Simulation summary

Calculations on corundum-type Ga2O3 with r2SCAN+rVV10 (remark: doubtful: it includes the strain energy of another functional's geometry) yield an energy of formation of -2.2 eV/atom. Experimentally, Ga2O3 (C2/m) has a formation enthalpy of -1089 kJ/mol (298 K, Kubaschewski thermochemical tables).
Calculations on orthorhombic CMnNb [#30] (+2.4% uniaxial deformation along [001]) with PBEsol yield a volume of 12 Å³/atom.